{"compound": "CdMnCl4 (cadmium manganese chloride)", "system": "2D form", "method": "rSCAN", "net spin moment [Bohr magnetons per atom]": 0.83}
{"compound": "VPt3 intermetallic", "space_group": "Pm-3m", "system": "(111) face, thickness t = 13.6 Å", "method": "PBEsol", "net spin moment [Bohr magnetons per atom]": 0.25}
{"compound": "MnPd4Zn intermetallic", "space_group": "P2_1/m", "method": "LDA", "remark": "not the ground state", "net spin moment [Bohr magnetons per atom]": 0.76}
{"compound": "Ag", "system": "film, in (001) orientation,, about 10 Å thick, with nickel in place of the outermost silver", "method": "PBE", "net spin moment [Bohr magnetons per atom]": 0.20}
{"compound": "fcc Co(001) slab", "system": "thickness t = 6.9 Å", "method": "revPBE", "net spin moment [Bohr magnetons per atom]": 1.72}
{"compound": "Fe3CoB2 (iron cobalt boride)", "space_group": "Fmm2", "system": "(110) face, thickness t = 3.5 Å", "method": "r2SCAN", "net spin moment [Bohr magnetons per atom]": 1.43}
{"compound": "FeCo2Si (iron cobalt silicide)", "space_group": "Fm-3m", "method": "PBEsol", "net spin moment [Bohr magnetons per atom]": 1.32, "measured": "saturation moment per atom 1.49 μB (bulk)"}
{"compound": "Fe2Co5 intermetallic", "space_group": "C2/m", "system": "(100) face, thickness t = 8.1 Å", "method": "PBEsol", "net spin moment [Bohr magnetons per atom]": 1.98}
{"compound": "trirutile Fe2TeO6(001) slab", "system": "thickness t = 13.4 Å", "method": "PBE+U", "remark": "not the ground state", "net spin moment [Bohr magnetons per atom]": 1.07}
{"compound": "1T-CrTe2", "method": "rev-vdW-DF2", "net spin moment [Bohr magnetons per atom]": 0.81, "measured": "saturation moment per atom 0.7 μB (magnetisation)"}
{"compound": "BaFe2Se3 (barium iron selenide)", "space_group": "Pnma", "system": "(001) face, thickness t = 8.9 Å", "method": "r2SCAN", "remark": "not the ground state", "net spin moment [Bohr magnetons per atom]": 1.11}
{"compound": "MnFeB8 (manganese iron boride)", "space_group": "P2/m", "system": "(110) face, thickness t = 5.0 Å", "method": "r2SCAN", "net spin moment [Bohr magnetons per atom]": 0.08}